Computed values

orthorhombic ordered Mg₀.₅Zn₀.₅O (space group Pmn2₁) (pressurized to 5 GPa) was studied in HSE06@PBE, where its calculated smallest direct gap equals 3.791 eV. As measured, Mg0.5Zn0.5O (alloy, P63mc) has a band gap of 4.5 eV (film).

Within PBEsol, orthorhombic In₅Sb₄Bi (space group Imm2) (biaxial ε∥ = -1.5%, (001) plane) is found to have a volume of 34.8 Å³ per atom.

Within LDA, monoclinic NaAgCuF₄ (space group Pc) (sheared by +4.5% between the [010] and [001] axes) is found to have a shear stress of 0.868 GPa.

Within PBE+D3(BJ), hexagonal TiMoS₄ (space group P-6m2) (sheared by +2.25% between the [11-20] and [1-100] axes) is found to have a calculated band gap of 0.00 eV.

Within PBE, HfTiO4 (space group I-4m2) (remark: without LO-TO splitting) is found to have a highest zone-center phonon of 661 cm⁻¹.

cubic InN was studied in rev-vdW-DF2, where its volume equals 16.2 Å³ per atom. Measurements on InN (P63mc) find a volume of 15.39 Å³/atom (diffraction).

orthorhombic PbZrCl₆ (space group Pmma) was studied in r2SCAN (remark: doubtful), where its density of states within about 0.4 eV of the Fermi level equals 0.312 states/eV per atom.

Within SevenNet-0 (machine-learned potential), trigonal Ti₃Ta₃C₄Si₂ (space group P3m1) is found to have a formation energy of -0.78 eV per atom.

Within bond-order (force field), wurtzite CdSe (space group P63mc) (-2.4% biaxial strain in the (0001) plane) is found to have a lowest optical phonon at the zone centre (negative if imaginary) of 54.49 cm⁻¹.

trigonal PbGaSnH (space group P3m1) was studied in LDA, where its volume equals 19.9 Å³ per atom.

Within r2SCAN, orthorhombic Ca₃SiSe (space group Imma) (biaxial ε∥ = -1%, (001) plane) is found to have a volume of 30.6 Å³ per atom.

beta-GaSe (space group P6₃/mmc) was studied in PBEsol+D3(BJ), where its volume equals 23.1 Å³ per atom. Experimentally, GaSe (P63/mmc) has a volume of 24.13 Å³/atom (diffraction).